Calculated properties

At the vdW-DF3-opt2 level, GaScN2 (Amm2, No. 38) shows a calculated E_gap of 0.82 eV.
At the hybrid DFT (HSE06) level, Pt3Rh (Pm-3m) (at 6 GPa) (remark: without LO-TO splitting) shows a top zone-centre optical mode of 220 1/cm.
At the DFT (r2SCAN) level, Zn2CdBeS4 (R3m, No. 160) ((0001) in-plane biaxial strain of -3%) shows an ε(0) of 8.5.
According to DFT-PBEsol, AcSBr (P4/nmm, No. 129) (-1.2% [001] uniaxial strain) has an E(ε) − E(0) of 1.067 meV per atom and a longitudinal stress in uniaxial tension (+) or compression (−) of -0.931 GPa.
Experiment gives MgS (Fm-3m) a volume of 17.61 Å³/atom (diffraction). At the DFT (LDA) level, MgS (F-43m) shows an average volume per atom of 21.9 Å³/atom.
According to DFT (r2SCAN), CdHg3ZnS5 (R3m) (at 1 GPa) has an average volume per atom of 24.2 Å³/atom.
According to rVV10, Al2IBr (C2/m, No. 12) has a calculated direct gap E_g,dir of 0.616 eV.
At the SevenNet-l3i5 (machine-learned potential) level, ZnPtNiTa (F222, No. 22) (remark: doubtful: it relaxed to a cell whose proportions differ from the given one's by over 8%) shows a frequency of the highest optical mode at Γ in the computed cell of 213.5 1/cm.
At the DFT-PBEsol level, Mg3SeO2 (Cmc21, No. 36) (remark: doubtful: the cell and its end members may not have kept one structure) shows a formation energy referenced to the P63mc phases of MgSe and MgO of 24.02 meV per atom.
According to hybrid DFT (HSE06), LaBa3O4 (C2/m, No. 12) ((001) in-plane biaxial strain of -4.5%) has an average volume per atom of 18.7 Å³/atom.
In experiments on unstrained SiC (3C (zinc blende), F-43m), the highest zone-centre phonon is 797.5 cm⁻¹ (292 K, FTIR reflectance). At the r²SCAN+D4 level, 3C-SiC (applied [110]–[001] shear of +2.25%) (remark: without LO-TO splitting) shows a top zone-centre optical mode of 817 1/cm.
At the DFT (r2SCAN) level, SnNa2Cl6 (P-31m, No. 162) shows a heat of formation of -1.55 eV per atom.